Simulation summary

Calculations on MoBr3 (Pmmn) with vdW-DF-cx yield a volume per atom of 28.2 Å^3/atom. When it is measured, the volume is 28.53 Å³/atom (diffraction).
With DFT (r2SCAN), we obtain for dichromium nitride (Cr2N) (P-31m) a spin contribution to the Cr magnetic moment of 1.99 μB.
Calculations on cubic titanium tetrabromide with PET-OMATPES (a learned potential that was trained on r2SCAN), at its own relaxed structure and not DFT's yield a volume per atom of 37.6 Å^3/atom. In the lab, TiBr4 (Pa-3) shows a volume of 35.67 Å³/atom (diffraction).
With r2SCAN+rVV10, corrected for spin-orbit coupling, we obtain for Ta2AlC MAX phase (P63/mmc) a heat of formation of -0.60 eV per atom.
With G₀W₀@r2SCAN, we obtain for NbS2Cl2 (C2/m) (at the r2SCAN+rVV10 geometry) a calculated band gap of 2.85 eV. Experiment gives it a band gap of 1.89 eV (single crystal, 298 K, indirect, optical absorption).
Calculations on marcasite-type osmium diphosphide with BLYP yield a lattice parameter a of 5.184 Å, a b-axis lattice constant of 6.016 Å and a unit-cell parameter c of 3.033 Å. In experiments on it, a = 5.101, b = 5.902, c = 2.918 Å (diffraction, on the paper's own axes).
Calculations on half-Heusler BiPdLa with r2SCANh yield a heat of formation of -1.20 eV per atom.
With revTPSS, we obtain for rock-salt strontium oxide a c33 of 175 GPa, a c44 of 52.7 GPa and a c66 of 52.7 GPa. When SrO (Fm-3m) is measured, the C44 is 55.6 GPa (rocksalt).